KBC [P-6m2] / DFT-LDA / formation energy per atom 0.09 eV per atom
CsRbNa2S2 [P4mm] / GGA-PBEsol / total (electronic + ionic) dielectric constant 9.2
ScYOSe₂ [P4/nmm, No. 129] / MACE-MPA-0 (machine-learned potential) / Voigt–Reuss–Hill shear modulus 35.82 GPa / modulus of elasticity (Hill average) 92.24 GPa / single-crystal elastic constant C11 139.9 GPa / single-crystal elastic constant C12 54.19 GPa / single-crystal elastic constant C13 39.23 GPa / single-crystal elastic constant C33 113.1 GPa
Ruddlesden-Popper SnBa₂O₄, -1% axial strain in the [110] direction / GGA-PBEsol / frequency of the lowest Γ-point optical mode (negative values denote imaginary frequencies) 85.04 cm⁻¹ / relative permittivity ε_r (electronic contribution, averaged over directions) 4.397 / zero-frequency electronic refractive index (directional average) 2.097
anti-CdI2-type Ta₂C, +0.8% biaxial strain parallel to (11-20) / r²SCAN / frequency of the lowest Γ-point optical mode (negative values denote imaginary frequencies) 117.9 cm⁻¹
IF [Cmcm, No. 63] / HSE06+D3 / density ρ 3.760 g/cc / average nearest-neighbor distance ⟨d_NN⟩ 2.129 Å / lattice constant a 7.658 Å / lattice constant b 4.446 Å / cell parameter along the c axis 7.570 Å / average nearest-neighbor distance at the 2-coordinate F site 2.129 Å
Sn5Ge4Si [Imm2] / SG4 / DOS within ~0.2 eV of E_F 0.097 states/eV per atom
PdLaGe₂Si [I4mm, No. 107], +2% biaxial (100) strain at constant perpendicular cell length / HSE / frequency of the lowest Γ-point optical mode (negative values denote imaginary frequencies) 84.53 cm⁻¹
Ni₂CoTa [Fmmm, No. 69] / r²SCAN (remark: doubtful: a missing or small moment may come from starting with too little spin, or none) / DOS within ~0.4 eV of E_F 1.057 states/eV per atom
ordered Sc₀.₄In₀.₂Al₀.₄N [C2/m, No. 12] / GGA-PBEsol (remark: without LO-TO splitting) / highest phonon wavenumber at q = 0 (without LO–TO splitting) 698 cm⁻¹
BiZrSc [P4/nmm, No. 129] / HSE / frequency of the lowest Γ-point optical mode (negative values denote imaginary frequencies) 66.54 cm⁻¹
Tl2PbI3Cl [Cm] / GGA-PBEsol / mean separation ⟨d⟩ between iodine and its 4 closest neighbors 3.356 Å / mean separation ⟨d⟩ between chlorine and its 4 closest neighbors 3.021 Å
ordered Hf₁.₂₅Zr₀.₇₅S [Cm, No. 8] / r²SCAN+SOC (remark: doubtful: it includes the strain energy of another functional's geometry) / formation energy per atom -1.19 eV per atom
Ga2Al2Te3Se3 [Cm], on the lattice of Ga2Al2Te3S3 / HSE / computed energy band gap 1.65 eV
GaNb [Cmcm, No. 63] / HSE (remark: doubtful: it includes the strain energy of another functional's geometry) / formation energy per atom -0.43 eV per atom
NiRh₂HgC [P4/mmm, No. 123] / HSE (remark: without LO-TO splitting) / highest phonon wavenumber at q = 0 (without LO–TO splitting) 318 cm⁻¹
Pd₂CuV [I-4m2, No. 119] / r²SCAN / magnetization M 0.41 μB per atom
ordered Mg₀.₅Zn₀.₅Te [R3m, No. 160], -0.75% biaxial strain parallel to (0001) / PET-OMat-S (machine-learned potential) / atomic volume 31.7 A^3/atom
ordered Na₀.₅Li₀.₅HgI₃ [Cm, No. 8] / r²SCAN / directional harmonic mean hole mass ⟨1/m_h*⟩⁻¹ 0.629 m_e / highest phonon frequency at q = 0 for the cell used in the calculation 195.2 cm⁻¹ / mixing enthalpy with respect to C2/m NaHgI₃ and C2/m LiHgI₃ 2.250 meV per atom
GaInTe₅ [Cmc2₁, No. 36] / mTASK (remark: doubtful) / directional harmonic mean hole mass ⟨1/m_h*⟩⁻¹ 0.383 m_e
Zn₃SSeTe [Cm, No. 8] / r²SCAN / atomic volume 23.4 A^3/atom
AlB2-type ZrB₂ [P6/mmm, No. 191] / TPSS / atomic volume 10.2 A^3/atom [measured: volume 10.18 Å³/atom (diffraction)]
Sc2O2S [P-3m1] / GGA-PBEsol / directional harmonic mean hole mass ⟨1/m_h*⟩⁻¹ 0.678 m_e / Voigt–Reuss–Hill shear modulus 78.52 GPa / modulus of elasticity (Hill average) 200.3 GPa / single-crystal elastic constant C11 243.9 GPa / single-crystal elastic constant C12 107.3 GPa
VSb2 [I4/mcm], on the lattice of FeSb2 / r²SCAN+rVV10 / DOS within ~0.2 eV of E_F 0.716 states/eV per atom
L10 PtFe [P4/mmm, No. 123], +1% axial strain in the [100] direction / PET-OMat-S (machine-learned potential) / frequency of the lowest Γ-point optical mode (negative values denote imaginary frequencies) 154.4 cm⁻¹
InAl₂Y₆Mg₃ [Immm, No. 71] / r²SCAN / frequency of the lowest Γ-point optical mode (negative values denote imaginary frequencies) 51.21 cm⁻¹
Sn₂Au₅ [P4/mmm, No. 123] / OFR2 / DOS within ~0.2 eV of E_F 0.282 states/eV per atom
InSe [C2/m, No. 12], +1.5% biaxial strain parallel to (100) / r²SCAN+D3(BJ) (remark: doubtful: it relaxed to a cell whose proportions differ from the given one's by over 8%; without LO-TO splitting) / highest phonon wavenumber at q = 0 (without LO–TO splitting) 221 cm⁻¹ [measured: unstrained InSe (gamma (layered), R3m): highest zone-centre phonon 227 cm⁻¹ (Raman)]
ZnCoRhTa [I-4m2, No. 119], pressurized to 20 GPa / r²SCAN / DOS within ~0.2 eV of E_F 0.316 states/eV per atom / mean magnitude of the group velocity on the Fermi surface 5.894 10⁵ m/s
Ca₂BaS₃ [P-3m1, No. 164] / PET-OMat-S (machine-learned potential) (remark: without LO-TO splitting) / highest phonon wavenumber at q = 0 (without LO–TO splitting) 290 cm⁻¹
RuSrO₄F [C2/m, No. 12] / DFT-LDA / formation energy per atom -1.97 eV per atom
ordered Mg₀.₅Cd₀.₅SiSb₂ [I-4, No. 82] / HSE (remark: doubtful: it includes the strain energy of another functional's geometry) / formation energy per atom -0.06 eV per atom